First-principles data

Crystal	Symmetry	System	Method	Result	experiment
Mg2 Na4 S3 Se1	Fmm2	+3% [010] uniaxial strain	PBE0@PBE	computed band-gap energy 4.2 eV	-
Al1 Cu2 Ga1 O4	P-3m1	-	RPBE	V/N 11 Å³/atom	-
rock-salt ZnO	-	-	GW (G₀W₀@PBE)	computed band-gap energy 2.3 eV	ZnO (phase not stated): band gap 3.4 eV (intrinsic, undoped)
Hg1 S4 Zn3	Pm	ε_biax = +1% in the (010) plane	HSE06@PBE	computed lowest direct bandgap 2.062 eV	-
cubic BaF2	-	-	DFT (PBEsol)	computed lowest direct bandgap 6.820 eV	smallest direct gap 11.0 eV (far-UV reflectance)
Y2Sc5GaN8	C222	-	PET-OMat-S (machine-learned potential)	lowest optical-branch frequency at the BZ center (negative for an imaginary mode) -69.48 cm⁻¹	-
O5 Ti1 Y2	Cmcm	-	MACE-MPA-0 (machine-learned potential)	lowest optical-branch frequency at the BZ center (negative for an imaginary mode) -164.2 cm⁻¹	-
Pb2TaTiO6	Fm-3m	-	DFT (PBEsol)	V/N 13 Å³/atom	-